Calculated properties

Compound; Symmetry; Functional; Cell volume per atom [Å³ per atom]; experiment
Mg3Pt4Zn; I4/mmm; r2SCAN; 15.1; -
P; P-3m1; r²SCAN+rVV10; 21.6; P (Cmce): volume 19.03 Å³/atom (293 K, diffraction)
C6H5Cu2N5; P2_1/c; r²SCAN+rVV10; 10.9; volume 11.68 Å³/atom (100 K, diffraction)
Ba2Zr2O5; P4/mmm; r2SCAN; 16.3; -
Zr4FePt; P4/mcc; r2SCAN; 19.8; -
Ge2 Mn1 Sc1; Pbam; r2SCAN; 16.7; -
Ba1 F4 Mo1 O1; Pbcm; r²SCAN+U; 14.9; -
Bi1 Ge1 La1; Cmcm; r²SCAN+rVV10; 28.3; -
Cs5TcO4Cl2; Amm2; r²SCAN+rVV10; 28.8; -
Ba2Eu2Cu2Ti2O11; P4/mmm; r²SCAN+U; 12.6; volume 12.52 Å³/atom (diffraction)
Zn5Al; Cmmm; r2SCAN; 14.7; -
CaPd4CuSn2; R-3m; r2SCAN; 18.0; -